DFT results

Calculations on the (010) surface of MgZn2O3 [Pmn21] (9.6 Å film) with vdW-DF3-opt1 yield a CBM depth below vacuum of 3.86 eV.

With PBEsol, we obtain for the (010) BeCdSe2 surface [Pmc2_1] (13.9 Å slab) a CBM depth below vacuum of 3.73 eV.

With SCAN+rVV10, we obtain for the (101) Rb2TeCl2Br4 surface [I4/m] (18.3 Å slab) a CBM depth below vacuum of 3.90 eV.

With N12, we obtain for the (110) NaBi3O4Br2 surface [Amm2] (5.9 Å slab) a CBM depth below vacuum of 2.41 eV.

Calculations on a neutral vacant Se site (site 1 of 5) in a sheet of InGa5TeSe5 (36 atoms per supercell) with r2SCAN (remark: doubtful) yield a CBM depth below vacuum of 4.60 eV.

With HSE06, we obtain for a free-standing 2D crystal of WTe2 (tungsten ditelluride) a CBM depth below vacuum of 3.57 eV.

Calculations on a neutral vacant Se site in a sheet of PdSeO3 (palladium selenite) (40 atoms per supercell) with r2SCAN (remark: doubtful) yield a CBM depth below vacuum of 5.06 eV.

Calculations on a neutral vacant Se site (next to 2 Al and 1 Ga) in a sheet of GaAlSe3 (60 atoms per supercell) with LDA (remark: doubtful) yield a CBM depth below vacuum of 4.30 eV.

Calculations on a free-standing 2D crystal of Sb2SSeTe [C2/m] (1 ML) with HISS yield a CBM depth below vacuum of 4.53 eV.

With PBEsol, we obtain for the (100) ordered Cd0.8Zn0.2S0.8Te0.2 surface [I-4m2] (4.1 Å slab) a CBM depth below vacuum of 3.74 eV.

With HSE06, we obtain for the (10-10) surface of YSeF [P63/mmc] (10.5 Å film) a CBM depth below vacuum of 3.93 eV.

Calculations on the (11-20) NiPtO3 surface [R-3] (5.1 Å slab) with HISS (remark: not the ground state) yield a CBM depth below vacuum of 6.15 eV.

In experiments on MoTe2 (P63/mmc), the electron affinity is 4.14 eV (film, 5.6 nm, UPS valence edge combined with the Tauc gap). Calculations on a free-standing 2D crystal of MoTe2 (molybdenum ditelluride) [P-6m2] (2L) with EV93 yield a CBM depth below vacuum of 3.36 eV.

Calculations on a (100)-oriented surface of InPO4 (indium phosphate) [I-4] (7.8 Å slab) with r2SCAN yield a CBM depth below vacuum of 4.60 eV.

With PBEsol, we obtain for the (110) beta-cristobalite-type germanium dioxide surface [I-42d] (9.0 Å slab) a CBM depth below vacuum of 5.99 eV.

Calculations on the (110) ordered Cd0.5Hg0.5Te surface [I-42d] (9.2 Å slab) with r2SCAN yield a CBM depth below vacuum of 4.02 eV.

Calculations on the (11-20) ordered In0.75Ga0.25As surface [P3m1] (4.2 Å slab) with r2SCAN+D4 yield a CBM depth below vacuum of 3.54 eV.

With HSE06, we obtain for the (010) surface of Ba2CaUO6 [P21/c] (6.1 Å film) a CBM depth below vacuum of 1.96 eV.

With PBEsol, we obtain for the (100) Cs2SnCl2At2 surface [I4/mmm] (13.9 Å slab) a CBM depth below vacuum of 2.97 eV.

With mBEEF, we obtain for the (010) surface of CsPdBr3 [C2/m] (21.4 Å film) a CBM depth below vacuum of 4.80 eV.

Calculations on the (110) Rb2TeO2F4 surface [C2/m] (20.7 Å slab) with vdW-DF3-opt1 yield a CBM depth below vacuum of 2.68 eV.

Calculations on the (100) BaMgAsH surface [P4/nmm] (11.0 Å slab) with HSE06 yield a CBM depth below vacuum of 2.11 eV.

With HSE06, we obtain for the (010) surface of LiSrAs [Pnma] (4.5 Å film) a CBM depth below vacuum of 2.20 eV.

Calculations on a neutral Te vacancy (6-fold site) in a sheet of Bi2Sb2S3Te3 (20-atom cell) with r2SCAN+rVV10 yield a CBM depth below vacuum of 4.66 eV.